Computed values

## cubic MgCu2Sn in No. 225
GGA-PBEsol results
remark: without LO-TO splitting
top zone-centre optical mode: 236 cm-1

## monoclinic Cu2ZnIn2Se5 in No. 8
GGA-PBEsol results
remark: without LO-TO splitting
top zone-centre optical mode: 229 cm-1

## Ba3HfZrTiO9 in P3m1, +2% biaxial strain in the (0001) plane
HSE results
remark: without LO-TO splitting
top zone-centre optical mode: 765 cm-1

## orthorhombic InAlB2P4 in No. 25, at a pressure of 2.5 GPa
GGA-PBEsol results
remark: without LO-TO splitting
top zone-centre optical mode: 665 cm-1

## monoclinic RbTlTeSe4 in No. 8
GGA-PBEsol results
remark: without LO-TO splitting
top zone-centre optical mode: 236 cm-1

## OBr2 in I41/amd
rVV10 results
remark: without LO-TO splitting
top zone-centre optical mode: 438 cm-1

## tetragonal Sr2Sc2O5 in No. 123
r²SCAN results
remark: without LO-TO splitting
top zone-centre optical mode: 778 cm-1

## tetragonal CdPdAu6 in No. 139
r²SCAN results
remark: without LO-TO splitting
top zone-centre optical mode: 155 cm-1

## rhombohedral TlRhF6 in No. 148
HSE results
remark: without LO-TO splitting
top zone-centre optical mode: 587 cm-1

## Ti5Pd in Cmmm
HSE results
remark: without LO-TO splitting
top zone-centre optical mode: 289 cm-1

## MgHfCoGa in F-43m, on the lattice of MgHfRhGa
GGA-PBEsol results
remark: without LO-TO splitting
top zone-centre optical mode: 264 cm-1

## CdGa2O4 in P-42m
GFN1-xTB (tight binding) results
remark: without LO-TO splitting
top zone-centre optical mode: 542 cm-1

## monoclinic NaLi3Sr2Te4 in No. 8
PET-MAD-S 1.6 (machine-learned potential) results
remark: without LO-TO splitting
top zone-centre optical mode: 318 cm-1

## GaAlB3N5 in R3m, +0.75% biaxial strain in the (0001) plane
r²SCAN results
remark: without LO-TO splitting
top zone-centre optical mode: 1234 cm-1

## tetragonal Mg4ZnSn in No. 123
HSE results
remark: without LO-TO splitting
top zone-centre optical mode: 238 cm-1

## NiSi in Pmmn, +3% shear strain between [010] and [100]
r²SCAN results
remark: without LO-TO splitting
top zone-centre optical mode: 423 cm-1
measured: NiSi (Pnma): highest zone-centre phonon = 398 cm⁻¹ (film, Raman scattering at room temperature)

## antiperovskite Ba3SnO in Pm-3m
PET-OMAD-S (machine-learned potential) results
remark: without LO-TO splitting
top zone-centre optical mode: 151 cm-1

## rhombohedral InAl7As5Bi3 in No. 160
GGA-PBEsol results
remark: without LO-TO splitting
top zone-centre optical mode: 351 cm-1

## HfZrSe2Te2 in C2/m, -2.4% biaxial strain in the (100) plane
rVV10 results
remark: without LO-TO splitting
top zone-centre optical mode: 224 cm-1

## wurtzite zinc telluride, (11-20) plane strained biaxially by +3%
r²SCAN results
remark: without LO-TO splitting
top zone-centre optical mode: 169 cm-1
measured: unstrained ZnTe (zinc blende, F-43m): highest zone-centre phonon = 177 cm⁻¹ (single crystal, 300 K, off-resonance Raman)

## ZrPtSn in F-43m, -3% uniaxial strain along [001]
r²SCAN results
remark: without LO-TO splitting
top zone-centre optical mode: 210 cm-1

## Sn4CdTe5 in I4, on the lattice of Sn4GeTe5
r²SCAN results
remark: without LO-TO splitting
top zone-centre optical mode: 108 cm-1

## FrRb2Ag3P2 in R-3m
GGA-PBEsol results
remark: without LO-TO splitting
top zone-centre optical mode: 311 cm-1

## Ba2Y2AsP in Imma
PET-OMAD-S (machine-learned potential) results
remark: without LO-TO splitting
top zone-centre optical mode: 238 cm-1

## half-Heusler LiMgBi in No. 216
GGA-PBEsol results
remark: without LO-TO splitting
top zone-centre optical mode: 262 cm-1

## tetragonal NOClF4 in No. 108, at a pressure of 3 GPa
HSE06+D3 results
remark: without LO-TO splitting
top zone-centre optical mode: 2448 cm-1

## Mg2Y in I4/mmm
GGA-PBEsol results
remark: without LO-TO splitting
top zone-centre optical mode: 228 cm-1

## gupeiite (triiron silicide), -1.6% uniaxial deformation along [001]
GGA-PBEsol results
remark: without LO-TO splitting
top zone-centre optical mode: 354 cm-1

## tetragonal BaSiN2 in No. 122
HSE results
remark: without LO-TO splitting
top zone-centre optical mode: 1004 cm-1

## Ti3VC3N in Amm2
GGA-PBEsol results
remark: without LO-TO splitting
top zone-centre optical mode: 738 cm-1

## monoclinic Mg2ZnHg3Se3Te3 in No. 8
HSE results
remark: without LO-TO splitting
top zone-centre optical mode: 236 cm-1

## orthorhombic Zr4PdAg in No. 65
HSE results
remark: without LO-TO splitting
top zone-centre optical mode: 228 cm-1